1. ordered Zr0.5Hf0.5N [R-3m, No. 166]: DFT-r2SCAN in-plane ρ0 × λ (⊥ c) 7.327 10⁻¹⁶ Ω m², ρλ along the c-axis 8.965 10⁻¹⁶ Ω m²
2. Ag2Al [I4/mmm, No. 139]: DFT-r2SCAN cell volume per atom 16.3 Å³ per atom
3. BaSrAg [I4mm]: DFT-r2SCAN theoretical band-gap energy 0.00 eV
4. RbLiCdTe2 [I-4m2, No. 119]: DFT-r2SCAN orientationally averaged effective hole mass (harmonic average) 0.540 m_0
5. ScZrRuAu [P4mm]: DFT-PBEsol density of states within about 0.2 eV of the Fermi energy 0.796 states/eV per atom, VRH shear modulus G 46.75 GPa, VRH-averaged elastic modulus E 126.7 GPa, elastic stiffness c11 222.5 GPa, elastic stiffness c12 95.22 GPa, elastic stiffness c13 124.1 GPa
6. Ge3Te4 [R-3m, No. 166]: LDA+SOC (remark: doubtful) density of states within about 0.2 eV of the Fermi energy 0.529 states/eV per atom
7. CuAuSn [I4/mmm, No. 139], +1.5% uniaxial strain along [110]: DFT-r2SCAN mean transverse normal strain -0.501 %
8. Hf3S4Se2 [Cm, No. 8]: rVV10 incompressibility 38 GPa
9. NbMoPd [P4/nmm], +2% biaxial strain in the (001) plane, other dimensions held: DFT-r2SCAN theoretical band-gap energy 0.00 eV
10. ZnInAlSe2S2 [C2, No. 5]: MS1 ΔHf -0.81 eV per atom
11. SnGeSe4 [C2], -2% uniaxial strain along [100]: DFT-r2SCAN lowest ω_opt(Γ) (< 0 if imaginary) 49.97 cm^-1
12. Ti3NbAl2N2 [P3m1, No. 156]: PET-MAD-S 1.6 (machine-learned potential) lowest ω_opt(Γ) (< 0 if imaginary) 101.0 cm^-1
13. ScBiO3 [Cc, No. 9], +3% biaxial strain in the (001) plane: DFT-PBEsol lowest ω_opt(Γ) (< 0 if imaginary) 30.82 cm^-1
14. La2NiSn [R3m, No. 160]: PET-OMat-S (machine-learned potential) (remark: without LO-TO splitting) highest-frequency Γ mode without LO–TO splitting 182 cm^-1
15. ZrTiSi [P-62m, No. 189]: DFT-PBEsol elastic stiffness c33 201.1 GPa, elastic stiffness c44 108.8 GPa, Poisson's ratio from the Hill-averaged bulk and shear moduli 0.249, polycrystalline longitudinal sound velocity 7.001 km/s, vt (polycrystal) 4.047 km/s, elastic-constant Debye temperature TD 518.5 K
16. CdZn2Se3 [P3m1, No. 156], at 1.5 GPa: DFT-PBEsol (remark: without LO-TO splitting) highest-frequency Γ mode without LO–TO splitting 234 cm^-1
17. Rb2Cu2HfS4 [C222, No. 21], +3% uniaxial strain along [001]: PET-MAD-S 1.6 (machine-learned potential) (remark: without LO-TO splitting) highest-frequency Γ mode without LO–TO splitting 386 cm^-1
18. Ti3AlC [Pm-3m], +2.4% biaxial strain in the (001) plane: PET-MAD-S 1.6 (machine-learned potential) cell volume per atom 15.0 Å³ per atom
19. Sn4GeSi3 [R3m]: GFN1-xTB (tight binding) lowest ω_opt(Γ) (< 0 if imaginary) 19.18 cm^-1
20. Bi2O2Se [I4/mmm, No. 139], -0.5% uniaxial strain along [100]: DFT-r2SCAN cell volume per atom 18.6 Å³ per atom; vs measured: unstrained Bi2O2Se (I4/mmm): volume = 18.49 Å³/atom (diffraction)
21. HfTiSnO6 [P312, No. 149]: AM05 cell volume per atom 11.4 Å³ per atom
22. LaLuV2O8 [I-4m2]: PET-MAD-S 1.6+D3(BJ) (machine-learned potential) vt (polycrystal) 2.680 km/s, elastic-constant Debye temperature TD 374.0 K
23. Ti6PdSn [Pm-3]: PET-MAD-S 1.6 (machine-learned potential) incompressibility 117 GPa
24. BaCu2Se2 [P-3m1, No. 164]: DFT-HSE06 (remark: without LO-TO splitting) highest-frequency Γ mode without LO–TO splitting 180 cm^-1